BaSrZn4 [P6/mmm]
functional: GGA-PBEsol
elastic constant C33: 40.91 GPa
elastic constant C44: 5.97 GPa
Drude plasma energy (mean over directions): 4.664 eV
Drude plasma energy (in the basal plane): 5.114 eV
Drude plasma energy (along c): 3.601 eV
resistivity times mean free path, ρλ (mean over directions): 13.18 10⁻¹⁶ Ω m²

monoclinic PbSi3C3Sn [Pm, monoclinic]
functional: HSE
volume: 15.6 Å³/atom

Cu7Al [Fm-3m], on the lattice of Rh7Al
functional: rMS-RPBEl
density of states within about 0.2 eV of the Fermi level: 0.279 states/eV per atom

monoclinic Al6P3SbAs2 [Cm, monoclinic]
functional: GGA-PBEsol
remark: doubtful
mean electronic relative permittivity: 9.482
long-wavelength refractive index (mean over directions): 3.079

CO2 [R-3c], at 3 GPa
functional: DFT-LDA
volume: 10.9 Å³/atom
experimental value: CO2 (Pa-3) at ambient pressure: volume 14.82 Å³/atom (150 K, diffraction)

trigonal GeSe [P3m1, trigonal]
functional: r²SCAN+rVV10
volume: 26.4 Å³/atom
experimental value: GeSe (Pnma): volume 22.91 Å³/atom (diffraction)

orthorhombic SnHf2SiO8 [Immm, orthorhombic]
functional: GGA-PBEsol
energy of formation: -2.79 eV/atom

monoclinic Ta5Cu [C2/m, monoclinic]
functional: r²SCAN
density of states within about 0.2 eV of the Fermi level: 0.794 states/eV per atom

tetragonal YCu2GeP [I4mm, tetragonal]
functional: GGA-PBEsol
density of states within about 0.2 eV of the Fermi level: 0.448 states/eV per atom
Drude plasma energy (mean over directions): 5.009 eV
Drude plasma energy (in the basal plane): 4.235 eV
Drude plasma energy (along c): 6.277 eV
resistivity times mean free path, ρλ (mean over directions): 11.25 10⁻¹⁶ Ω m²
resistivity times mean free path, ρλ (in the basal plane): 17.39 10⁻¹⁶ Ω m²

tetragonal Cs5AuO2Se [P4/mmm, tetragonal]
functional: r²SCAN
volume: 37.5 Å³/atom

hexagonal SrPd2Al3 [P6/mmm, hexagonal]
functional: GGA-PBEsol
elastic constant C33: 189.2 GPa
elastic constant C44: 49.76 GPa
Poisson's ratio (Hill average): 0.289
longitudinal speed of sound in a polycrystal: 5.283 km/s
transverse speed of sound in a polycrystal: 2.876 km/s
elastic Debye temperature: 361.0 K

NbNiCu2 [P4mm], on the lattice of MoNiCu2
functional: r²SCAN-L
density of states within about 0.2 eV of the Fermi level: 0.637 states/eV per atom
mean Fermi velocity: 4.229 10⁵ m/s

triclinic Au2HPS4 [P1, triclinic], ε_biax = +3% in the (001) plane
functional: GGA-PBEsol
volume: 22.7 Å³/atom

tetragonal Nb3TiRh2 [P4mm, tetragonal], at the lattice parameters of Hf3TiRh2
functional: GGA-PBEsol
lowest optical phonon at the zone centre (negative if imaginary): 42.24 cm⁻¹

CaYIrRh3 [R3m]
functional: GGA-PBEsol
bulk modulus: 169 GPa

rhombohedral Tl6WO12 [R-3, rhombohedral], at the lattice parameters of Sc6WO12
functional: r²SCAN
remark: without LO-TO splitting
top optical phonon: 939 cm-1

tetragonal PdNi2Al [P4/mmm, tetragonal], P = 5 GPa
functional: EAM (force field)
remark: without LO-TO splitting
top optical phonon: 323 cm-1

tetragonal MgB2GeN4 [I-42m, tetragonal], +1.2% [100] uniaxial strain
functional: HSE
theoretical band gap: 4.42 eV

tetragonal B2CTe [I-42d, tetragonal]
functional: DD-r²SCANH
theoretical band gap: 0.90 eV

monoclinic ZnGaAlS2O2 [C2, monoclinic]
functional: HSE
density: 3.689 g/cm³
mean distance to the nearest neighbour: 1.962 Å
lattice constant a: 6.768 Å
lattice constant b: 9.302 Å
lattice constant c: 4.891 Å
β of the conventional cell: 131.0 °

rhombohedral CuSnS3 [R-3, rhombohedral]
functional: rVV10
elastic constant C33: 35.92 GPa
elastic constant C44: 6.01 GPa
Poisson's ratio (Hill average): 0.345

rhombohedral SnGe6C [R3m, rhombohedral]
functional: PET-OMAD-S (machine-learned potential)
lowest optical phonon at the zone centre (negative if imaginary): 46.82 cm⁻¹

α-ZrNBr
functional: rev-vdW-DF2
remark: without LO-TO splitting
top optical phonon: 639 cm-1

monoclinic Y4CNS2 [P2/m, monoclinic]
functional: HISS
theoretical band gap: 0.00 eV

tetragonal AgAu2InSb2 [P-4m2, tetragonal]
functional: GGA-PBEsol
remark: without LO-TO splitting
top optical phonon: 147 cm-1

cubic Sc3AlO [Pm-3m, cubic]
functional: PET-OMAD-S (machine-learned potential)
longitudinal speed of sound in a polycrystal: 7.207 km/s
transverse speed of sound in a polycrystal: 4.330 km/s
elastic Debye temperature: 562.0 K

monoclinic SrTlGaP2 [C2/m, monoclinic]
functional: vdW-DF2
energy of formation: -0.58 eV/atom

monoclinic Cu2SiS3 [Cc, monoclinic], ε_biax = +1.5% in the (001) plane
functional: r²SCAN
lattice constant a: 6.402 Å
lattice constant b: 11.27 Å
lattice constant c: 6.244 Å
density: 3.914 g/cm³
mean distance to the nearest neighbour: 2.190 Å
shortest distance from Si to its first shell of neighbours: 2.108 Å
experimental value: Cu2SiS3 (low-temperature form, Cc): a = 5.29, c = 10.156 Å (298 K, on the paper's own axes); unstrained Cu2SiS3 (low-temperature, Cc): density 3.63 g/cm³

VW2N3 [P-62c]
functional: PBEsol+DMFT
largest lasting moment of a d shell in the paramagnet: 0.244 μB
largest instantaneous moment of a d shell: 1.741 μB
mass enhancement of the quasiparticles: 1.176

orthorhombic GaAlPSb [Pmm2, orthorhombic]
functional: PET-OMAD-S (machine-learned potential)
shear modulus (Hill average): 33.86 GPa
Young's modulus (Hill average): 86.20 GPa
Poisson's ratio (Hill average): 0.273
Vickers hardness (empirical estimate): 5.113 GPa
longitudinal speed of sound in a polycrystal: 5.037 km/s
transverse speed of sound in a polycrystal: 2.815 km/s

rhombohedral TlSbF6 [R-3, rhombohedral]
functional: r²SCAN+SOC
theoretical smallest direct gap: 5.071 eV

tetragonal Y4FeRuNi2 [I4/mmm, tetragonal]
functional: r²SCAN
volume: 19.1 Å³/atom